Calculated properties

- Al₆MoTi (C2/m), lead on the molybdenum site, 1 in 6: r²SCAN DOS near E_F (about ±0.4 eV) 0.327 states/eV per atom
- AlB2-type B₂V, carbon on the boron site, 1 in 16: PBE DOS near E_F (about ±0.4 eV) 0.452 states/eV per atom
- B₄Mo (Immm), carbon on the boron site, 1 in 20: PBEsol DOS near E_F (about ±0.4 eV) 0.118 states/eV per atom
- CGe₁₁Si₄ (Pm): PBEsol DOS near E_F (about ±0.4 eV) 0.087 states/eV per atom
- B₄Ir₆LuY (P6/mmm): revPBE DOS near E_F (about ±0.4 eV) 0.352 states/eV per atom
- LiCo2 (P63/mmc): PBEsol DOS near E_F (about ±0.4 eV) 0.992 states/eV per atom, spin polarization near E_F -55.91 %, arithmetic mean of the Voigt and Reuss shear moduli 57.19 GPa, VRH Young's modulus 147.5 GPa, C11 206.4 GPa, C12 75.97 GPa
- IrO₄Ti (Cmmm), neutral iridium vacancy, 24-atom cell: revPBE DOS near E_F (about ±0.4 eV) 0.523 states/eV per atom
- BaGa2 (P4/nmm), Zn substituting for Ga (site 2 of 2), 1 in 16: PBEsol DOS near E_F (about ±0.4 eV) 0.346 states/eV per atom
- IrCuAl4 (R-3m): r²SCAN DOS near E_F (about ±0.4 eV) 0.343 states/eV per atom
- HfMoPb₂S₄ (P6̄m2), neutral hafnium vacancy, 32-atom cell: PBEsol DOS near E_F (about ±0.4 eV) 0.390 states/eV per atom
- ZrWN2 (P-6m2): LAK DOS near E_F (about ±0.4 eV) 0.367 states/eV per atom
- NiAs-type BiNi: PBE DOS near E_F (about ±0.4 eV) 0.609 states/eV per atom
- C₂Ge₃Si₃ (P3m1), aluminum on the silicon site (site 2 of 3), 1 in 12: LDA DOS near E_F (about ±0.4 eV) 0.212 states/eV per atom
- C₂Hf₃N₄Ti₃ (Cm), neutral hafnium vacancy (next to 3 C and 3 N), 36-atom cell: optB88-vdW DOS near E_F (about ±0.4 eV) 0.248 states/eV per atom
- Al₄C₆Hf₃ (R3̄m), neutral hafnium vacancy (site 1 of 2), 52-atom cell: r²SCAN DOS near E_F (about ±0.4 eV) 0.225 states/eV per atom
- HfTaTe₄ (P3̄m1): r2SCAN+D3(BJ) DOS near E_F (about ±0.4 eV) 0.411 states/eV per atom
- D023 Al₃Hf: PBEsol DOS near E_F (about ±0.4 eV) 0.282 states/eV per atom
- Nb₂SSe₇W₂ (Pm): rev-vdW-DF2 (remark: doubtful) DOS near E_F (about ±0.4 eV) 0.376 states/eV per atom
- Fe₂MnNi₅Pt₄ (P4mm): PBE DOS near E_F (about ±0.4 eV) 0.855 states/eV per atom, spin polarization near E_F -33.46 %, maximum site-projected spin moment 3.364 μB
- CoO₂Pt (R3̄m): revPBE DOS near E_F (about ±0.4 eV) 0.217 states/eV per atom
- Zr6CN3 (R3): RPBE DOS near E_F (about ±0.4 eV) 0.549 states/eV per atom
- C11b AlCr₂ (I4/mmm), lead on the aluminum site, 1 in 9: LDA DOS near E_F (about ±0.4 eV) 0.803 states/eV per atom
- BaK₃ (Fm3̄m): LDA (VWN) DOS near E_F (about ±0.4 eV) 1.184 states/eV per atom
- CNTiV (R3m), tin on the titanium site, 14.3% Sn: LAK DOS near E_F (about ±0.4 eV) 0.423 states/eV per atom
- hcp Re, zinc substitutional, 1 in 36: LDA DOS near E_F (about ±0.4 eV) 0.844 states/eV per atom
- NbRu₆Ta (P4/mmm), neutral ruthenium-on-tantalum antisite, 32-atom cell: BLYP DOS near E_F (about ±0.4 eV) 1.023 states/eV per atom
- N₃Ta₂V (P6̄), under -2.25% of biaxial strain in the (0001) plane: PBE (remark: doubtful) DOS near E_F (about ±0.4 eV) 0.210 states/eV per atom
- C₂TaY (R3̄m), boron on the carbon site, 1 in 14: PBE DOS near E_F (about ±0.4 eV) 0.212 states/eV per atom
- Zr3Ta4C7 (C2/m), P substituting for C (next to 6 Ta), 14.3% P: r²SCAN DOS near E_F (about ±0.4 eV) 0.295 states/eV per atom
- Hf₂S₂SeTe (P3m1): r2SCAN+D3(BJ) (remark: doubtful: the average over energy may be far from the value at the Fermi level itself, and can even change the other way) DOS near E_F (about ±0.4 eV) 0.197 states/eV per atom
- Ir₆Pt (Immm): PBEsol DOS near E_F (about ±0.4 eV) 1.003 states/eV per atom
- 2H-BaCoO3 (P63/mmc): r²SCAN DOS near E_F (about ±0.4 eV) 0.377 states/eV per atom, spin polarization near E_F -93.67 %, maximum site-projected spin moment 0.797 μB [measured: ordered moment 0.53 μB (hexagonal, chains of face-sharing CoO6 octahedra, for Co, neutron powder diffraction)]